DFT results

GGA-PBE gives beta-FeB a cell parameter a of 5.443 Å, a unit-cell parameter b of 2.948 Å, a lattice constant c of 4.004 Å, a crystal density of 6.891 g cm⁻³, a mean distance to the closest neighbouring atom of 1.968 Å and a shortest B–X distance (X in the first shell) of 1.792 Å. In experiments on it, a = 5.505 Å (powder XRD, on the paper's own axes) and the density is 6.7 g/cm³ (orthorhombic). GGA-PBEsol gives intermetallic NiAgCu2 (P21/m) (-2% biaxial strain in the (010) plane) a cell parameter a of 4.455 Å, a unit-cell parameter b of 2.699 Å, a lattice constant c of 8.326 Å, a crystal density of 9.905 g cm⁻³, a mean distance to the closest neighbouring atom of 2.477 Å and a shortest Ag–X distance (X in the first shell) of 2.599 Å. GGA-PBEsol gives FeSr2SO6 (Fm-3m) a cell parameter a of 7.563 Å, a crystal density of 5.513 g cm⁻³ and a mean distance to the closest neighbouring atom of 1.951 Å. GGA-PBEsol gives intermetallic WNbAl10 (P312) a cell parameter a of 4.920 Å, a lattice constant c of 8.933 Å, a crystal density of 4.847 g cm⁻³, a mean distance to the closest neighbouring atom of 2.758 Å, a shortest W–X distance (X in the first shell) of 2.746 Å and a longest W bond length in the first coordination shell of 2.840 Å. GGA-PBEsol predicts that cobalt chromium oxide (CoCrO4) (Pnma) (remark: doubtful: the cells may be in different spin or electronic states, so their differences needn't come from the stated change) has a cell parameter a of 9.872 Å, a unit-cell parameter b of 5.559 Å, a lattice constant c of 4.524 Å and a crystal density of 4.680 g cm⁻³. In experiments on CoCrO4 (phase not stated), the density is 4 g/cm³ (298 K). GGA-PBE predicts that FeTaO4 (P21/c) (+2.4% uniaxial strain along [100]) has a cell parameter a of 5.755 Å, a unit-cell parameter b of 4.693 Å, a lattice constant c of 5.658 Å, a crystal density of 7.248 g cm⁻³, a mean distance to the closest neighbouring atom of 1.996 Å and a shortest Fe–X distance (X in the first shell) of 2.023 Å. DFT-LDA gives cobalt molybdenum vanadium phosphide (Co2MoVP4) (P-6m2) (+1.5% uniaxial strain along [0001]) a cell parameter a of 3.218 Å, a lattice constant c of 11.08 Å, a crystal density of 6.497 g cm⁻³, a mean distance to the closest neighbouring atom of 2.269 Å, a shortest Mo–X distance (X in the first shell) of 2.449 Å and a longest Mo bond length in the first coordination shell of 2.781 Å. GGA-PBE gives titanium tantalum niobium carbide (TiTaNbC3) (P3m1) a cell parameter a of 3.139 Å, a lattice constant c of 7.668 Å, a crystal density of 9.080 g cm⁻³ and a mean distance to the closest neighbouring atom of 2.209 Å. GGA-PBE gives Ta2AsP (Imm2) (-0.5% biaxial strain in the (001) plane) a cell parameter a of 3.363 Å, a unit-cell parameter b of 3.403 Å, a lattice constant c of 11.65 Å, a crystal density of 11.65 g cm⁻³, a mean distance to the closest neighbouring atom of 2.555 Å and a shortest P–X distance (X in the first shell) of 2.528 Å. GGA-PBE gives MnCo4C2P (I4/mcm) a cell parameter a of 5.147 Å and a lattice constant c of 11.22 Å. GGA-PBEsol gives Ca3PCl3 (Pm-3m) a cell parameter a of 5.626 Å, a crystal density of 2.402 g cm⁻³ and a mean distance to the closest neighbouring atom of 2.813 Å. As measured, it has a = 5.683 Å (diffraction). GGA-PBEsol gives YAlO3 (R32) (+2.4% uniaxial strain along [1-100]) a cell parameter a of 5.421 Å, a lattice constant c of 13.66 Å, a crystal density of 4.775 g cm⁻³, a mean distance to the closest neighbouring atom of 1.998 Å, a shortest Al–X distance (X in the first shell) of 1.944 Å and a longest Al bond length in the first coordination shell of 2.007 Å. As measured, unstrained YAlO3 (perovskite, Pnma) has a density of 5.37 g/cm³ (single crystal). GGA-PBEsol predicts that ZrHfCN (P4/mmm) (at 3 GPa) has a cell parameter a of 3.232 Å, a lattice constant c of 4.561 Å, a crystal density of 10.31 g cm⁻³, a mean distance to the closest neighbouring atom of 2.281 Å, a shortest Hf–X distance (X in the first shell) of 2.281 Å and a longest Hf bond length in the first coordination shell of 2.285 Å. r²SCAN gives yttrium niobium oxide (Y3NbO7) (Cmmm) (at 10 GPa) a cell parameter a of 7.169 Å, a unit-cell parameter b of 10.30 Å, a lattice constant c of 3.783 Å, a crystal density of 5.605 g cm⁻³, a mean distance to the closest neighbouring atom of 2.060 Å and a shortest Nb–X distance (X in the first shell) of 1.891 Å. GGA-PBEsol predicts that W2NbCN2 (P-6m2) has a cell parameter a of 2.899 Å, a lattice constant c of 8.510 Å, a crystal density of 13.42 g cm⁻³ and a mean distance to the closest neighbouring atom of 2.186 Å. GGA-PBE predicts that Sn2GeTe3 (P-3m1) (+1.6% uniaxial strain along [1-100]) has a cell parameter a of 4.473 Å, a lattice constant c of 10.80 Å, a crystal density of 6.203 g cm⁻³, a mean distance to the closest neighbouring atom of 3.112 Å, a shortest Te–X distance (X in the first shell) of 3.041 Å and a longest Te bond length in the first coordination shell of 3.195 Å. GGA-PBEsol gives hafnium vanadium oxide (HfVO4) (Pc) (-1.5% biaxial strain in the (010) plane) a cell parameter a of 4.820 Å, a unit-cell parameter b of 4.941 Å, a lattice constant c of 5.219 Å, a crystal density of 7.892 g cm⁻³, a mean distance to the closest neighbouring atom of 1.885 Å and a shortest Hf–X distance (X in the first shell) of 2.042 Å. GGA-PBE gives Hg2ZnTe3 (Imm2) a cell parameter a of 4.585 Å, a unit-cell parameter b of 13.76 Å, a lattice constant c of 6.510 Å, a crystal density of 6.869 g cm⁻³, a mean distance to the closest neighbouring atom of 2.748 Å and a shortest Te–X distance (X in the first shell) of 2.677 Å. GGA-PBE gives lithium tantalum niobium oxide (Li2TaNbO6) (C2) (-1.5% biaxial strain in the (001) plane) a cell parameter a of 5.022 Å, a unit-cell parameter b of 9.577 Å, a lattice constant c of 5.133 Å, a crystal density of 5.275 g cm⁻³, a mean distance to the closest neighbouring atom of 1.988 Å and a shortest Ta–X distance (X in the first shell) of 1.966 Å. GGA-PBEsol predicts that manganese iron arsenide (MnFeAs) (P-62m) has a cell parameter a of 6.208 Å, a lattice constant c of 3.361 Å, a crystal density of 8.245 g cm⁻³, a mean distance to the closest neighbouring atom of 2.385 Å, a shortest As–X distance (X in the first shell) of 2.316 Å and a longest As bond length in the first coordination shell of 2.529 Å. In experiments on it, a = 6.263, c = 3.544 Å (diffraction). GGA-PBE predicts that magnesium tin zinc oxide (MgSnZn2O4) (P-42m) (-0.8% uniaxial strain along [001]) has a cell parameter a of 4.873 Å, a lattice constant c of 4.713 Å, a crystal density of 5.011 g cm⁻³, a mean distance to the closest neighbouring atom of 2.057 Å, a shortest Mg–X distance (X in the first shell) of 2.022 Å and a longest Mg bond length in the first coordination shell of 2.022 Å. r²SCAN gives CuZrSiAs (P4/nmm) (+1% biaxial strain in the (001) plane) a cell parameter a of 3.687 Å, a lattice constant c of 9.625 Å, a crystal density of 6.542 g cm⁻³, a mean distance to the closest neighbouring atom of 2.600 Å, a shortest Cu–X distance (X in the first shell) of 2.503 Å and a longest Cu bond length in the first coordination shell of 2.607 Å. Experimentally, unstrained CuZrSiAs (P4/nmm) has a = 3.661, c = 9.604 Å (powder X-ray diffraction). GGA-PBEsol gives copper arsenide (Cu3As) (Pm-3m) a cell parameter a of 3.699 Å, a crystal density of 8.712 g cm⁻³ and a mean distance to the closest neighbouring atom of 2.616 Å. Experimentally, Cu3As (cubic, I-43d) has a density of 8 g/cm³. PBE+U gives potassium beryllium gadolinium fluoride (KBeGdF6) (P21/m) a cell parameter a of 6.481 Å, a unit-cell parameter b of 5.960 Å, a lattice constant c of 7.240 Å and a lattice parameter β (conventional cell) of 112.9 deg.